First-principles data

compound, symmetry, system, method, result, experiment
Ga4AlAsSb4, Cm, "(010) surface, 6.4 Å film", HSE06, calculated smallest direct gap 0.977 eV, -
Zn2Hg3Te5, "R3m, #160", "(11-20)-oriented surface, film thickness 4.5 Å", HISS, calculated smallest direct gap 2.613 eV, -
zirconium diselenide, "P6_3mc, #186", -, LDA (VWN), calculated smallest direct gap 0.998 eV, ZrSe2 (P-3m1): smallest direct gap = 1.61 eV
Pd2SeS3, "Pc, #7", "sheet, number of layers: 1", HSE06, calculated smallest direct gap 2.184 eV, -
Al2PSb, "R3m, #160", "(11-20)-oriented surface, film thickness 4.1 Å", HSEsol, calculated smallest direct gap 2.437 eV, -
AlGaIn2Se6, "C2/c, #15", -, GW (G₀W₀@r2SCAN), calculated smallest direct gap 1.623 eV, -
SnO, P212121, "(010) surface, 5.4 Å film", HSE06, calculated smallest direct gap 3.004 eV, bulk SnO (P4/nmm): smallest direct gap = 2.27 eV
Al2PAs, -, "(110) film, ~8 Å thick, outermost As replaced by Sb", r2SCAN, calculated smallest direct gap 1.834 eV, -
Ni3Ca2O8, "C2/m, #12", "(110)-oriented surface, film thickness 5.0 Å", HSE06, calculated smallest direct gap 1.986 eV, -
ZnYPS, "R-3m, #166", "sheet, 2 ML", r2SCAN+D3(BJ)-ATM, calculated smallest direct gap 1.474 eV, -
Cs2GeF2Cl4, "I4/mmm, #139", "(100)-oriented surface, film thickness 7.0 Å", r2SCAN, calculated smallest direct gap 3.933 eV, -
LaSeCl, "Pnma, #62", "(100)-oriented surface, film thickness 18.8 Å", HSE06, calculated smallest direct gap 2.159 eV, -
Ge2SSe, "P2_1/c, #14", -, HSE06, calculated smallest direct gap 1.594 eV; hole mass (harmonic mean over directions) 0.382 m_e, "Ge2SSe (alloy, Pnma): smallest direct gap = 1.38 eV (polarised absorption and photoreflectance)"
ReMoTaS6, "Cm, #8", "sheet, number of layers: 1", HSE06+D3, calculated smallest direct gap 1.821 eV, -
KMg2Cd2As3, R-3m, "(11-20) surface, 6.6 Å film", SOGGA, calculated smallest direct gap 0.689 eV, -
Cs2PtF6, Fm-3m, "(110) surface, 9.5 Å film", PBE0@PBE, calculated smallest direct gap 5.393 eV, -
CuLi5O4, "P-1, #2", "(100)-oriented surface, film thickness 6.6 Å", HISS, calculated smallest direct gap 3.682 eV, -
GaIn2P2Sb, "Cm, #8", "(010)-oriented surface, film thickness 8.4 Å", HSE06, calculated smallest direct gap 1.775 eV, -
Pb2SSe, "P4/nmm, #129", "(001)-oriented surface, film thickness 12.3 Å", TASK, calculated smallest direct gap 2.115 eV, "bulk PbS0.5Se0.5 (alloy, Fm-3m): band gap = 0.33 eV (300 K)"
cobalt(III) chloride, "C2/m, #12", "sheet, number of layers: 1", LDA, calculated smallest direct gap 1.040 eV, -
MoW3S7Se, "Pm, #6", -, r2SCAN+D3(BJ), calculated smallest direct gap 1.710 eV, -
AlGa5N3Sb3, "Cm, #8", "(010)-oriented surface, film thickness 5.6 Å", HSE06, calculated smallest direct gap 1.510 eV, -
ScNaS2, "R-3m, #166", "(11-20)-oriented surface, film thickness 5.6 Å", HSE06, calculated smallest direct gap 2.450 eV, -
CsPbBr3, Cmcm, -, r2SCAN, calculated smallest direct gap 3.250 eV, -
TiGeTe6, "C2/m, #12", "sheet, number of layers: 1", HSEsol+SOC, calculated smallest direct gap 0.684 eV, -
Cd2ZnBe3Se3Te3, "P31m, #157", -, HSE06, calculated smallest direct gap 2.342 eV, -
BeGeAs2, "I-42d, #122", "(110)-oriented surface, film thickness 7.6 Å", MS2, calculated smallest direct gap 1.171 eV, -
YScO3, R-3, "(10-11) surface, 4.5 Å film", HSE03+SOC, calculated smallest direct gap 3.810 eV, -
Bi2PdCs2, "Cmcm, #63", "(010)-oriented surface, film thickness 22.7 Å", PBEsol, calculated smallest direct gap 0.685 eV, -
strontium trisulfide, "P-42_1m, #113", "(100)-oriented surface, film thickness 16.6 Å", GW (G₀W₀@r2SCAN), calculated smallest direct gap 3.216 eV, -
calcium peroxide, "Immm, #71", "(001)-oriented surface, film thickness 13.7 Å", HSEsol, calculated smallest direct gap 4.111 eV, -
YMoN3, P21/m, "(010) surface, 7.3 Å film", optB86b-vdW, calculated smallest direct gap 1.329 eV, -